Crystal & Symmetry & System & Theory & Calculated band gap [eV] & measured \\
\hline
ScCo2CSi & Fmm2 & - & PBEsol+DMFT & 0.00 & - \\
NaLuSe2 (sodium lutetium selenide) & R-3m, no. 166 & - & HSE12s & 2.82 & - \\
MnGa4 & Im-3m & +2% biaxial strain in the (111) plane & PBEsol+DMFT & 0.00 & unstrained MnGa4 (Im-3m): band gap 0 eV (a metal, no gap) \\
InGaAl4P2As4 & Cm & +3% biaxial strain in the (100) plane & DFT-HSE06 & 1.91 & - \\
ordered In0.8Ga0.2P0.2As0.8 & R3m, no. 160 & (0001) in-plane biaxial strain of +4.5%, no out-of-plane cell relaxation & HISS & 0.43 & - \\
intermetallic Ta7Ir & Pm-3, no. 200 & - & DFT (LDA) & 0.00 & - \\
Ag3CuSi2Se6 & P1, no. 1 & - & DFT (LDA) & 0.36 & - \\
BAl2N3 & Cc, no. 9 & -2% (100) biaxial strain & DFT-PBEsol & 2.72 & - \\
CaClI & C2/m & -1.5% uniaxial strain along [001] & HISS & 5.83 & - \\
silver niobate & P4mm, no. 99 & - & DFT-HSE06 & 2.83 & AgNbO3 (phase not stated): band gap 2.8 eV (approximate) \\
CaMnRhP2 (calcium manganese rhodium phosphide) & I-4m2, no. 119 & - & DFT-HSE06 & 0.00 & - \\
intermetallic Ru2AuGa4 & I4/mmm, no. 139 & - & BEEF-vdW & 0.00 & - \\